Simulation summary

At the r²SCAN level, Bi3AsSe3 (010) (P2_1/m) (8.4 Å thick film) shows an IP of 5.14 eV.
According to HSE, Ir substituting for Mo in 2H-MoTe2 (P63/mmc) (1 in 8) (remark: doubtful: it includes the strain energy of another functional's geometry) has an energy of substitution of 1.44 eV.
In the lab, bulk YFeO3 (Pnma) shows a band gap of 2.58 eV. According to GGA-PBEsol, perovskite YFeO3 (100) (11.1 Å thick film) has a calculated band gap of 0.00 eV.
At the r²SCAN level, the neutral gallium vacancy in Ti6CuGa2 (P-62m) (calculated in a cell of 27 atoms) shows a N(E) within ~0.4 eV of E_F of 1.291 states/eV per atom.
According to HSE, neutral molybdenum on the tantalum site (site 2 of 2) in a sheet of Ta2Mo3S10 (calculated in a cell of 30 atoms) has an electron work function of 6.15 eV.
At the r2SCAN+D3(BJ) level, a nanosheet of VSnPtSe6 (Cm) (2-layer stack) shows a cleavage energy of 0.43 J m⁻².
Experimentally, Ca2SiO4 (P21/c) has a volume of 12.36 Å³/atom (diffraction). At the GGA-PBEsol level, K2NiF4-type Ca2SiO4 shows a volume of 10.6 A^3/atom.
According to r²SCAN, MgHfPd2 (Fm-3m) has a N(E) within ~0.4 eV of E_F of 0.562 states/eV per atom.
Experimentally, undoped ZnTe (cubic, F-43m) has a band gap of 2.26 eV (300 K). According to optB88-vdW, Ag substituting for Zn in ZnTe (P6422) (1 in 12) has a calculated largest energy gap near the Fermi level of 0.219 eV and a calculated HOMO-LUMO energy gap ΔE_HL of 0.000 eV.
According to HSE06+D3(BJ), an indium dopant on a titanium site (3-fold site) in Ti2Mo2S7Te (P3m1) (on 1 of 8 sublattice sites) (remark: doubtful: it includes the strain energy of another functional's geometry) has an energy of substitution of 3.23 eV.
At the r2SCAN+rVV10 level, the (110) surface of TiW2CrN2 (P4mm) (8.4 Å film) shows an electron work function of 4.00 eV.
At the r²SCAN level, a neutral Sr vacancy (next to 12 Pd, 3 Sr and 1 Y) in Sr3YPd8 (Cm) (36-atom cell) shows a N(E) within ~0.4 eV of E_F of 0.455 states/eV per atom.
At the DFT-LDA level, Ti3Bi (100) (I4/mcm) (10.7 Å thick film) shows an electron work function of 3.84 eV.
At the r2SCAN+rVV10 level, ZrTa2C3 (001) (I4/mmm) (20.3 Å thick film) shows a calculated band gap of 0.00 eV.
According to HSE, a silver dopant on a nickel site in L12 Ni3Sn (Pm-3m) (on 1 of 24 sublattice sites) has a N(E) within ~0.4 eV of E_F of 0.315 states/eV per atom.
At the vdW-DF-C09 level, MgZn3Ge2O8 (R-3m) shows a volume of 10.4 A^3/atom.
According to HSEsol, the (110) surface of Ti3AlO (Cmcm) (11.6 Å film) has a calculated band gap of 0.00 eV.
According to SevenNet-l3i5 (machine-learned potential), YbTl3 (111) (Pm-3m) (5.4 Å thick film) has an E_surf of 0.28 J m⁻².
According to r²SCAN, WMoC (P-3m1) has an E_f of -0.05 eV per atom.
According to PBEsol+DMFT, FeIrGa (P-62m) has a max. long-lived d moment (PM state) of 2.310 μ_B and a max. d-shell μ_inst of 2.630 μ_B.
According to HSE, a palladium dopant on a silicon site in chalcopyrite CdSiAs2 (on 1 of 8 sublattice sites) (remark: doubtful: it includes the strain energy of another functional's geometry) has an energy of substitution of 1.83 eV.
At the rVV10 level, Ti4CoNiAl5 (Pm) shows a N(E) within ~0.4 eV of E_F of 0.661 states/eV per atom.
According to GGA-PBEsol, an antimony dopant on a tin site in Sn2GeTe4 (P-1) (on 1 of 10 sublattice sites) has an energy of substitution of 0.32 eV.
According to B1WC, ZnPb2SnSe2S2 (P2_1/m) has a calculated band gap of 1.03 eV.
According to r2SCANh+SOC, a neutral Ga-on-In antisite in In2Ga3As3Sb2 (Cm) (30-atom cell) has a calculated largest energy gap near the Fermi level of 0.254 eV and a calculated HOMO-LUMO energy gap ΔE_HL of 0.254 eV.
At the PBEsol+DMFT level, MoSi7C8 (I-4m2) shows a max. long-lived d moment (PM state) of 1.342 μ_B and a max. d-shell μ_inst of 2.082 μ_B.
According to r2SCAN+SOC, TaMo (110) (I4/mmm) (14.4 Å thick film) has an electron work function of 4.01 eV.
Measurements on bulk PbS0.5Se0.5 (alloy, Fm-3m) find a band gap of 0.33 eV (300 K). At the HSE level, ordered PbS0.5Se0.5 (110) (P4/nmm) (12.3 Å thick film) shows a calculated minimum direct band gap of 1.904 eV.
At the r²SCAN level, a neutral Rh-on-Ir antisite in Ca2IrRh3 (R-3m) (24-atom cell) shows a N(E) within ~0.4 eV of E_F of 0.937 states/eV per atom.
At the r²SCAN level, a phosphorus dopant on a nitrogen site (site 1 of 7) in ZrTi5NbN7 (Cm) (on 1 of 21 sublattice sites) shows a unit-cell edge length a of 10.23 Å, a b-axis lattice constant of 3.081 Å, a c-axis length of 9.231 Å, a ⟨d_NN⟩ (dopant site, 6-fold coordination) of 2.328 Å and a volume change per atom of 2.741 %.
According to r²SCAN, LaYCu2 (Fm-3m) has a N(E) within ~0.2 eV of E_F of 0.691 states/eV per atom and an average band velocity magnitude at E_F of 4.360 10⁵ m/s.
According to rev-vdW-DF2, Co3Ni (100) (Pmmn) (7.9 Å thick film) has a total magnetic moment per atom of 1.41 μB per atom.